| Formula | Symmetry | measured | Theory | Result |
|---|---|---|---|---|
| cubic ZnIn2S4 | - | ZnIn2S4 (hexagonal, P63mc): band gap = 2.4 eV (powder, UV-vis diffuse reflectance) | HSE06 | computed Eg (direct) 2.48 eV |
| CaB4 | Pnma, No. 62 | - | HSE06 | computed Eg (direct) 0.98 eV |
| Hg7O6Cl2 | P-1, No. 2 | - | r2SCAN+D4 | computed Eg (direct) 1.58 eV |
| Mn7SiO12 | P4_2/nmc, No. 137 | Mn7SiO12 (braunite, I41/acd): density = 4.76 g/cm³ | HSE06 | computed Eg (direct) 2.10 eV; D_calc 4.84 g cm⁻³ |